DFT results

crystal; symmetry; system; method; remark; result; measured
Ga3AlPSb3; Cm; +1.2% shear strain between [100] and [010]; PBE; -; "average distance from each atom to its closest neighbor 2.538 Å; minimum distance from Al to its nearest neighbors 2.416 Å; maximum distance from Al to its first-shell neighbors 2.704 Å"; -
Sn2Ge7C3; P3m1; -; MACE-MPA-0 (machine-learned potential); -; formation energy 0.50 eV atom⁻¹; -
orthorhombic AuGa3; Amm2, no. 38; +1.5% biaxial strain in the (001) plane; PBEsol; -; "cell length a 6.073 Å; cell length b 2.908 Å; unit cell dimension c 8.074 Å; volumetric mass density 9.460 g/cm3; average distance from each atom to its closest neighbor 2.670 Å; minimum distance from Ga to its nearest neighbors 2.663 Å"; -
cubic Ba2O6TiZr; Fm-3m, no. 225; at 5 GPa; PBE; doubtful; static dielectric constant ε0 95.8; -
monoclinic FeKS2; C2/c, no. 15; -; PBE; -; largest atomic spin magnetic moment 2.497 μB; ordered moment 2.43 μB (powder, for Fe, neutron diffraction)
tetragonal Al6CoNi2; I4/mmm, no. 139; -; SevenNet-0 (machine-learned potential); -; elastic constant C44 38.48 GPa; -
chalcopyrite MgSb2Si; -; -; GLLB-SC; -; calculated electronic band gap 1.63 eV; -
BiFe2AlO6; R3; -; r2SCAN; -; calculated electronic band gap 1.30 eV; -
rock-salt BrRb; Fm-3m, no. 225; -; AM05; -; CBM effective mass 0.39 m₀; -
trigonal CGe2Si3; P3m1, no. 156; +3% biaxial strain in the (0001) plane, other dimensions held; optB88-vdW; -; density of states N(E) averaged over approximately EF ± 0.2 eV 0.082 states/eV per atom; -
tetragonal BaCu2IP; I4mm, no. 107; -; PET-OMat-S+D3(BJ) (machine-learned potential); -; "elastic constant C11 93.91 GPa; elastic constant C12 0.33 GPa; elastic constant C13 17.07 GPa; elastic constant C33 60.10 GPa; elastic constant C44 -2.46 GPa"; -
Ta2Ru2Ni3Si8; R3m; +1.5% biaxial strain in the (0001) plane; PBEsol; -; calculated electronic band gap 0.00 eV; -
Ca3BN2Br3; R32; +2% biaxial strain in the (0001) plane; PBEsol; -; volume per atom 24.7 Å^3/atom; -
LuFe6Ge3Si3; P-6m2; no spin; PBEsol; doubtful; density of states N(E) averaged over approximately EF ± 0.4 eV 1.264 states/eV per atom; -
Hf2ZrTiO8; Cm; -3% biaxial strain in the (010) plane; PBE; -; hole effective mass mh* harmonically averaged over directions 2.575 m₀; -
rhombohedral AlO3Sc; R32, no. 155; -; PBEsol; -; "cell length a 5.068 Å; unit cell dimension c 13.57 Å; volumetric mass density 3.959 g/cm3; average distance from each atom to its closest neighbor 1.956 Å; minimum distance from Al to its nearest neighbors 1.911 Å; maximum distance from Al to its first-shell neighbors 1.993 Å"; AlO3Sc (perovskite, Pnma): density 4.28 g/cm³
monoclinic GeN4Si2; P2_1/m, no. 11; -1% uniaxial strain along [010]; PET-OMat-S (machine-learned potential); -; "E(ε) − E(0) 1.403 meV per atom; tension-positive uniaxial stress -4.187 GPa"; -
trigonal HgMgS4Zn2; P3m1, no. 156; -; PBE+D3; doubtful: it includes the strain energy of another functional's geometry; formation energy -0.83 eV atom⁻¹; -
Mn6O; P-31m; +1.5% uniaxial strain along [0001], other dimensions held; PBE; -; density of states N(E) averaged over approximately EF ± 0.2 eV 1.192 states/eV per atom; -
cubic NaNbO3; Pm-3m, no. 221; -; PBE+D3(BJ)-ATM; -; volume per atom 12.4 Å^3/atom; volume 12.24 Å³/atom (diffraction)
tetragonal Ag9InSbSn; P4mm, no. 99; -; r2SCAN; -; density of states N(E) averaged over approximately EF ± 0.4 eV 0.298 states/eV per atom; -
monoclinic As2Ga3P; Cc, no. 9; -; GW (G0W0 from PBE); -; calculated electronic band gap 1.71 eV; -
Ba2Sr2V2O9; P63/m; -; r2SCAN; -; magnetic moment per atom 0.00 μB per atom; -
In2GaAlO6; Cm; -1% uniaxial strain along [010]; PBEsol; -; "hole effective mass mh* harmonically averaged over directions 2.696 m₀; E(ε) − E(0) 0.928 meV per atom; tension-positive uniaxial stress -2.332 GPa"; -
monoclinic AsBr4Cu; C2/m, no. 12; at 1 GPa; MACE-MPA-0+D3(BJ) (machine-learned potential); -; frequency of the lowest Γ-point optical mode (negative values denote imaginary frequencies) -30.53 cm⁻¹; -
hexagonal N3TaV2; P-6m2, no. 187; -; LDA; doubtful: it includes the strain energy of another functional's geometry; formation energy -1.55 eV atom⁻¹; -
Ge2SSe; -; atomically thin sheet, +2% uniaxial strain along a shortest lattice vector; HSE06; -; EA 3.21 eV; -
VSi4C5; P3m1; -; PBE; -; magnetic moment per atom 0.08 μB per atom; -
CsCl-type CoFe; -; -2.4% biaxial strain in the (001) plane; MEAM (force field); -; frequency of the lowest Γ-point optical mode (negative values denote imaginary frequencies) 284.7 cm⁻¹; -
TlSe-type InTe2Tl; -; +4.5% shear strain between [100] and [001]; PBEsol; -; calculated electronic band gap 0.49 eV; unstrained InTe2Tl (I4/mcm): band gap 0.86 eV (indirect)
Br2Co; -; atomically thin sheet, +3% biaxial strain in its plane; PBEsol; -; "largest atomic spin magnetic moment 2.425 μB; E(ε) − E(0) 8.546 meV per atom; average in-plane stress (tensile positive) 1.241 N/m"; -
hcp Cu; P63/mmc; -1.6% biaxial strain in the (0001) plane; MEAM (force field); -; "E(ε) − E(0) 5.912 meV per atom; average in-plane normal stress (+ tensile, − compressive) -5.278 GPa"; -